Simulation summary

compound  symmetry  case  theory  volume per atom [Å3/atom]  experiment
ordered CdS0.4Te0.6  I-4m2  -  r2SCAN  31  -
CsCl-type YTl  -  -  PET-OMAD-S (machine-learned potential)  26  volume = 26.39 Å³/atom (diffraction)
AuSr3N  Pm-3m  -  rev-vdW-DF2  28  -
Co3TaTi4  P4/mmm  [110] axis strained uniaxially by +0.8%  EAM (force field)  15  -
SnSrO3  R-3c  -  r2SCAN  13  SnSrO3 (Pnma): volume = 13.07 Å³/atom (diffraction)
Nb4Ru2Mo3  P-3m1  -  r2SCAN  16  -
GaTaTiC  P-3m1  under biaxial strain of +3% in the (0001) plane  GAM  14  -
ordered Ta2W0.5Mo0.5  Amm2  -  r2SCAN  17  -
GaZnPtRh  Pmmm  -  r2SCAN  14  -
Pt4Ti3  I4/mmm  [100] axis strained uniaxially by -1.6%  HSEsol  15  -
zincblende CuO  -  [110] axis strained uniaxially by +1.2%  r2SCAN  11  unstrained CuO (C2/c): volume = 10.11 Å³/atom (diffraction)
Pd2NiNb3Ti6  Cmmm  -  PBEsol  16  -
ordered In0.4Ga0.6As0.2P0.8  Imm2  -  PET-OMat-S (machine-learned potential)  24  -
α-ZrBaP2O8  C2/m  -  CHGNet 0.3.0+D3(BJ) (machine-learned potential)  15  -
PtCa4  Pm-3m  -  PET-OMat-S (machine-learned potential)  36  -
ordered Hf0.5Zr0.5In0.5Ga0.5  P4mm  -  r2SCAN  20  -
In2AlGaN3As  Pm  -  LDA  15  -
RuMn2C6As6  P-31m  -  HISS  23  -
Ga2PSb  P3m1  +1% uniaxial strain along [1-100]  PBEsol  24  -
VWN  P3m1  -  PBEsol  11  -
Rb3RhH6  Fm-3m  -0.8% uniaxial strain along [110]  MACE-MPA-0 (machine-learned potential)  16  -
ordered MgS0.2Te0.8  R3m  -  r2SCAN  31  -
AgAuO2  Pmna  -  HSE06  15  -
CSi3  Pmmn  -  GFN1-xTB (tight binding)  16  -